HSE12 gives the (010) face of FeCr$_{2}$Se$_{4}$ (C2/m, #12) (3.6 Å slab) (remark: doubtful) a CBM depth below vacuum of 5.0 eV.
DFT-PBEsol gives the (010) surface of Fe2Pt3 (Fdd2) (12.9 Å film) (remark: doubtful: the cells may differ in a second way, such as a distortion that only some of them made, so their differences needn't come from the stated change) a vacuum work function of 4.7 eV.
DFT-PBEsol predicts that the (11-20) surface of NiAs-type CoSb (P63/mmc) (5.7 Å film) has a vacuum work function of 4.6 eV.
HSE06+D3(BJ) gives low-temperature chromic iodide a calculated energy band gap of 1.7 eV. Experiment gives CrI3 (R-3) an optical gap of 1.5 eV (film, 1 layer, differential reflectance).
DFT-r2SCAN predicts that a neutral C$_{i}$ center in Ca$_{2}$Ir$_{3}$ZnGa$_{4}$ (P$\bar{4}$m2, #115) (30-atom supercell, referenced to the pure elements) (remark: doubtful) has a ΔE$_{f}$ of 1.6 eV.
r2SCAN-L predicts that the (001) face of InSnI$_{3}$ (C2/m, #12) (11.6 Å slab) has a CBM depth below vacuum of 3.6 eV.
r2SCAN+SOC predicts that the (110) face of Pd$_{8}$Zn$_{2}$Sb (C2/m, #12) (11.6 Å slab) (remark: doubtful: it includes the strain energy of another functional's geometry) has a surface energy σ of 1.5 J/m².
MS0 gives TiV$_{2}$Ir (Ama2, #40) a mean density of states in a window of roughly ±0.2 eV centred on E$_{F}$ of 0.733 states/eV per atom.
DFT (LDA) predicts that Ir$_{2}$AuZn$_{3}$ (P4/mmm, #123) has a mean density of states in a window of roughly ±0.2 eV centred on E$_{F}$ of 0.303 states/eV per atom.
r2SCAN+rVV10 gives the (0001) face of Sr$_{3}$CoC$_{3}$N$_{3}$ (P6$_{3}$/m, #176) (5.3 Å slab) a surface energy σ of 0.8 J/m².
DFT-PBEsol gives the (100) face of Y$_{2}$RhAl$_{4}$Ge$_{2}$ (I4/mmm, #139) (8.3 Å slab) a surface energy σ of 1.5 J/m².
DFT-r2SCAN predicts that a neutral Vac$_{Si}$ center in beta-cristobalite silicon(IV) oxide (I$\bar{4}$2d, #122) (O-rich case, periodic cell with 24 atoms) has a ΔE$_{f}$ of 7.3 eV.
DFT-r2SCAN predicts that the (010) surface of KAsF6 (C2/m) (15.4 Å film) has a calculated E$_{g}$^dir of 6.614 eV.
DFT (LDA) gives ZrZnInAl (Pmmm, #47) a mean density of states in a window of roughly ±0.4 eV centred on E$_{F}$ of 0.284 states/eV per atom.
PET-OMat-S (machine-learned potential) predicts that HfZnGa2 (P4/mmm) has a B$_{0}$ of 99 GPa.
r2SCAN+SOC gives an Al$_{Zn}$ center (site 1 of 2) in La$_{5}$Zn$_{3}$ (P4/mmm, #123) (1 out of 12) (remark: doubtful: it includes the strain energy of another functional's geometry) an energy of substitution of -0.1 eV.
PBEsol+D3(BJ) predicts that a S$_{Te}$ center (next to 1 Ga and 2 In) in InGa$_{7}$Te$_{2}$Se$_{6}$ (P1, #1) (1 out of 4) (remark: doubtful: it includes the strain energy of another functional's geometry) has an energy of substitution of -1.2 eV.
DFT-HSE06 gives InNbO4 (C2/m) a calculated E$_{g}$^dir of 5.476 eV.
DFT-r2SCAN gives the (10$\bar{1}$0) face of Sc$_{2}$Fe$_{3}$Si (P6$_{3}$/mmc, #194) (8.5 Å slab) (remark: doubtful) a vacuum work function of 3.6 eV.
WC gives a neutral Co vacancy (14-fold site) in Fe5Co6Si (Immm) (24-atom cell) a mean density of states in a window of roughly ±0.4 eV centred on E$_{F}$ of 0.748 states/eV per atom, a spin polarization ratio near the Fermi energy of -51.32 %, a total spin magnetic moment of the cell of 45.51 μ_B and a max. atomic spin moment m$_{s}$ of 2.918 μ_B.
DFT-r2SCAN predicts that a neutral O vacancy in RbH4VO2F4 (C2/c) (24-atom cell) has an average outward displacement of the defect's nearest neighbors of -0.583 Å and a greatest distance moved by any host atom of 0.678 Å.
SG4 gives a Bi$_{Zr}$ center (site 1 of 2) in Zr$_{4}$SnS$_{8}$ (R$\bar{3}$m, #166) (1 out of 8) (remark: doubtful: it includes the strain energy of another functional's geometry) an energy of substitution of 3.8 eV.
DFT (LDA) predicts that the (11$\bar{2}$0) face of PtPd (P$\bar{6}$m2, #187) (12.2 Å slab) (remark: doubtful: it includes the strain energy of another functional's geometry) has a surface energy σ of 2.3 J/m².
DFT-r2SCAN gives Tc substituting for Ru (site 1 of 3) in Ru2Ge3 (P-4c2) (1 in 16) a lattice parameter a of 5.746 Å, a lattice constant c of 9.268 Å, an average of the 6 shortest interatomic distances from the doping site of 2.486 Å and a relative change in volume per atom of 0.251 %.
vdW-DF-C09 predicts that Bi$_{4}$Se$_{3}$SCl$_{4}$ (Pm, #6) has an electron effective mass m* of 0.32 m₀.
DFT-HSE06 predicts that the (0001) face of TaRh$_{3}$ (P6$_{3}$/mmc, #194) (19.9 Å slab) (remark: doubtful: it includes the strain energy of another functional's geometry) has a surface energy σ of 2.7 J/m².
DFT-HSE06 gives a neutral Vac$_{Ni}$ center (next to 12 Ni) in CrNi$_{3}$ (P4/mmm, #123) (36-atom simulation cell) a mean density of states in a window of roughly ±0.4 eV centred on E$_{F}$ of 0.897 states/eV per atom.
PET-OMAD-S+D3(BJ) (machine-learned potential) predicts that As substituting for Te in WSTe (P-6m2) (1 in 8) has an energy of substitution of 0.0 eV.
DFT-r2SCAN predicts that a neutral Vac$_{Cd}$ center (site 3 of 3) in Cd$_{3}$Zn$_{3}$S$_{4}$Te$_{2}$ (Cm, #8) (36-atom supercell, referenced to the pure elements) has a ΔE$_{f}$ of 3.3 eV.
PBEsol+D3(BJ) predicts that a sheet of Sn$_{3}$Se$_{2}$S$_{4}$ has a heat of formation of -0.4 eV per atom.
HSE12 predicts that the (110) face of MoNiAu$_{2}$ (P4mm, #99) (5.8 Å slab) (remark: doubtful: it includes the strain energy of another functional's geometry) has a surface energy σ of 1.6 J/m².
PET-OMAD-S (machine-learned potential) predicts that Cu$_{3}$AgGe$_{2}$S$_{6}$ (P1, #1) has a B$_{0}$ of 76 GPa.